Calculated properties

Zr2Nb2Ta4SiGe3 [I4mm], uniaxially strained by +0.8% along [001] by DFT-r2SCAN → lattice constant a 5.362 Å, lattice constant c 14.91 Å, density 10.37 g/cm³, mean distance to the nearest neighbour 2.722 Å, shortest distance from Ge to its first shell of neighbours 2.728 Å, longest distance from Ge to its first shell of neighbours 2.787 Å
hexagonal potassium bismuthide [P63/mmc] by DFT (LDA) → volume 41.0 Å³/atom [observed: volume = 45.17 Å³/atom (diffraction)]
MgCu2I4 [I-42m] by GFN1-xTB (tight binding) → elastic Debye temperature 155.6 K
Ag4Ru5 [I4/mmm] by DFT-r2SCAN → volume 15.2 Å³/atom
KV2S2O [P4/mmm] by DFT-PBEsol → volume 17.2 Å³/atom
SrPb3Po4 [Pm-3m] by PET-MAD-S 1.6 (machine-learned potential) → volume 37.8 Å³/atom
Sr4N2HBr [R-3m] by SevenNet-l3i5 (machine-learned potential) → volume 22.7 Å³/atom
orpiment (arsenic trisulfide), +1% biaxial strain parallel to (010) by PET-OMat-S+D3(BJ) (machine-learned potential) → volume 22.5 Å³/atom [observed: unstrained As2S3 (P21/c): volume = 23.14 Å³/atom (diffraction)]